Computed values

Within r²SCAN, Cr5 Li1 Se8 (C2/m) is found to have a theoretical energy band gap of 0.00 eV. Au1 Ba1 I3 (P4/nmm) was studied in HSE, where its theoretical energy band gap equals 3.36 eV. Within r²SCAN, Ba1 F6 Te1 (R-3m) is found to have a density of 4.91 g/cm^3, a signed distance to the hull of all other phases (positive above) of 103 meV/atom and a cohesive energy per atom of 4.12 eV/atom. Fe4VO8 (C2/m) was studied in r2SCAN+U, where its maximum atomic magnetic moment μ_max equals 3.92 μB, its μ0M equals 0.08 T and its energy gain of the FM state over the most stable alternative spin configuration equals -202 meV per magnetic atom. Within HSE, Ba1 La1 O6 Rb1 W1 (F-43m) is found to have a theoretical energy band gap of 3.94 eV. LiLuP2Se6 (P-31c) was studied in r2SCAN+rVV10, where its ΔEf equals -0.86 eV/atom. Within HSE, Bi1 Br1 Cd1 O2 (P21/m) is found to have a theoretical energy band gap of 3.63 eV. In the lab, Bi1 Br1 Cd1 O2 (alloy, I4/mmm) shows a band gap of 2.76 eV (nanostructure, diffuse reflectance). Within r2SCAN+U, Co1 Cs2 O3 (P21/m) is found to have a maximum atomic magnetic moment μ_max of 2.84 μB, a μ0M of 0.00 T and an energy gain of the FM state over the most stable alternative spin configuration of -293 meV per magnetic atom. Within r2SCAN+U, Cr3 Li5 O8 (P43212) is found to have a density of 3.91 g/cm^3 and a signed distance to the hull of all other phases (positive above) of 21 meV/atom. As2 K1 Te1 (Pnma) (without spin polarization) was studied in r2SCAN+rVV10, where its ΔEf equals -0.51 eV/atom. Within r²SCAN, CuCr2TeSe2Cl (P41) is found to have a maximum atomic magnetic moment μ_max of 3.00 μB, a μ0M of 0.46 T and an energy gain of the FM state over the most stable alternative spin configuration of 23 meV per magnetic atom. Within r2SCANh, zinc-blende magnesium selenide is found to have a theoretical lowest direct bandgap of 3.87 eV, a density of 3.27 g/cm^3 and a signed distance to the hull of all other phases (positive above) of 5 meV/atom. As measured, MgSe (F-43m) has a band gap of 4.0 eV (zincblende). As measured, MgSe (rock salt, Fm-3m) has a density of 4.21 g/cm³. Au1 Ga2 Mg1 (P63mc) was studied in r²SCAN, where its ΔEf equals -0.18 eV/atom. Na7Bi3O10 (C2) was studied in r²SCAN, where its average volume per atom equals 13.4 Å^3/atom. Mn1 Sn1 Tc2 (Fm-3m) was studied in r²SCAN, where its maximum atomic magnetic moment μ_max equals 3.38 μB, its μ0M equals 0.24 T, its magnitude of the spin polarization at the Fermi level equals 79 % and its energy gain of the FM state over the most stable alternative spin configuration equals 6 meV per magnetic atom. Within GGA-PBE, Fe6 Rh9 Sn5 (I-4) is found to have a ΔEf of -0.25 eV/atom. Within r2SCAN+U, Ba1 Co2 O5 Y1 (P4mm) is found to have a net magnetization of 0.25 μB per atom. Within GGA-PBE, CsAlSbCl7 (Cc) is found to have a net magnetization of 0.00 μB per atom. Within HSE, CsCl-type thallous fluoride (Pm-3m) is found to have a theoretical energy band gap of 2.15 eV. Within HSE, LiCu3HfS4 (P-43m) is found to have a theoretical energy band gap of 3.22 eV. K2NaGdF6 (Fm-3m) was studied in r²SCAN, where its ΔEf equals -3.49 eV/atom. Within r2SCAN+rVV10, Ta3NbSe2 (P4mm) is found to have a density of 11.65 g/cm^3, a signed distance to the hull of all other phases (positive above) of 1 meV/atom, a cohesive energy per atom of 6.78 eV/atom and a density of states at the Fermi energy of 0.58 per eV per atom. Within r2SCANh, half-Heusler LiMgSb is found to have a theoretical lowest direct bandgap of 2.85 eV, a density of 3.50 g/cm^3 and a signed distance to the hull of all other phases (positive above) of -85 meV/atom. Within GGA-PBE, B6 Mg1 Ta2 (P6/mmm) is found to have a density of 8.87 g/cm^3, a signed distance to the hull of all other phases (positive above) of -57 meV/atom, a cohesive energy per atom of 6.68 eV/atom and a density of states at the Fermi energy of 0.26 per eV per atom. LuCuSn (P63mc) was studied in GGA-PBE, where its density equals 9.48 g/cm^3, its signed distance to the hull of all other phases (positive above) equals -88 meV/atom, its cohesive energy per atom equals 4.16 eV/atom and its density of states at the Fermi energy equals 0.15 per eV per atom. Within r2SCAN+rVV10, Cu1 Sc1 Sr1 Te3 (Cmcm) is found to have a bulk modulus K of 47 GPa. ordered In0.5Al0.5S (Fdd2) was studied in GGA-PBE, where its density equals 3.35 g/cm^3, its signed distance to the hull of all other phases (positive above) equals 47 meV/atom and its cohesive energy per atom equals 3.72 eV/atom. Within r2SCAN+U, Cr2 Ni1 O6 (P42/mnm) is found to have a maximum atomic magnetic moment μ_max of 1.53 μB, a μ0M of 0.55 T and a magnitude of the spin polarization at the Fermi level of 100 %. Co1 Mg2 O6 W1 (R3) was studied in r2SCAN+U, where its net magnetization equals 0.00 μB per atom. Eu2 O2 Te1 (I4/mmm) was studied in r²SCAN, where its ΔEf equals -2.69 eV/atom. Within r2SCANh, Ba2 In1 K1 O4 (I-42m) is found to have a theoretical lowest direct bandgap of 4.07 eV and a density of 5.69 g/cm^3. Na1 Se4 V1 Zr2 (R-3m) (element: Na) was studied in r2SCAN+rVV10, where its avg. E_bind of Na in the lattice equals 1.52 eV/atom, its V_avg for 100% Na extraction equals 1.52 V, its volume expansion on Na insertion, relative to the empty host equals 7.2 %, its ΔE vs. competing phases (all Na extracted) equals 102 meV/atom and its mean sodium binding energy equals 1.52 eV.